First-principles data

BiNiO₃ in No. 161, ε_[0001] = -1%, uniaxial / r2SCAN / a-axis lattice constant 5.444 Å / unit-cell parameter c 13.10 Å / theoretical density 9.356 g/cm^3 / nearest-neighbor distance averaged over all atoms 2.020 Å / d_min(Ni–first shell) 1.937 Å / longest center-to-vertex distance in the Ni coordination polyhedron 1.955 Å
TiCdMg₂ in No. 123 / PBEsol / average DOS within approximately ±0.2 eV of the Fermi level 0.964 states/eV per atom / Fermi-surface average of vF 3.045 10⁵ m/s
Ta6CAs5 in Amm2 / HSE06 (remark: doubtful: it includes the strain energy of another functional's geometry) / formation energy per atom -0.07 eV per atom
L1₁-ordered PtCu, biaxial ε∥ = -0.8%, (101̄0) plane / OFR2 / cell volume per atom 13.3 Å3/atom
CaScMn₂Ge₂ in No. 164, 120° spiral spin structure / AM05 / average DOS within approximately ±0.4 eV of the Fermi level 0.855 states/eV per atom / maximum local spin moment 3.005 μ_B / energy relative to the solution from a ferromagnetic initial guess 28.28 meV per Mn atom
Pb₅CdSeTe₅ in No. 156, (0001)-plane biaxial strain: -2.4%, cell clamped out of plane / r2SCAN / mh* (harmonic average over directions) 0.170 m0 / ⟨σ∥⟩ (tension positive) -2.664 GPa
Pd₃TeSe₅ in No. 146 / HSE06 / calculated bandgap 0.00 eV
C₂₆H₁₈N₄Ni in No. 36, under 3 GPa pressure / DD-RSH-CAM / calculated bandgap 2.61 eV
CrFe₅Cu₂ in No. 139 / PBEsol (remark: doubtful) / average DOS within approximately ±0.2 eV of the Fermi level 0.930 states/eV per atom / spin polarization P close to the Fermi level -38.83 % / Hill-averaged shear modulus GH 102.0 GPa / Hill Young's modulus EH 261.9 GPa / second-order elastic constant C11 281.2 GPa / second-order elastic constant C12 179.1 GPa
Fe₆PtNi₂ in No. 164 / PBEsol / magnetic moment per atom 1.91 Bohr magnetons per atom
Cu2SrGeS4 in I-42m / PBEsol / cell volume per atom 19.9 Å3/atom [experiment: Cu2SrGeS4 (P32): volume = 20.81 Å³/atom (diffraction)]
Ga₃NP₂ in No. 156 / PET-OMat-S (machine-learned potential) / formation energy per atom -0.24 eV per atom
YInHf₂O₇ in No. 74 / PBEsol / lowest Γ-point phonon frequency excluding acoustic modes (imaginary reported as negative) -111.8 1/cm
C₆H₅BrN₂ in No. 2, under 4 GPa pressure / r2SCAN+D3(BJ) / calculated bandgap 1.89 eV
Nb₂P₃ in No. 12 / r2SCAN / theoretical density 5.207 g/cm^3 / nearest-neighbor distance averaged over all atoms 2.442 Å / a-axis lattice constant 13.35 Å / lattice constant b 3.366 Å / unit-cell parameter c 9.649 Å / conventional unit-cell parameter β 124.9 deg
Rh3Ni7 in C2/m, +1% biaxial strain in the (100) plane / PBEsol / cell volume per atom 11.6 Å3/atom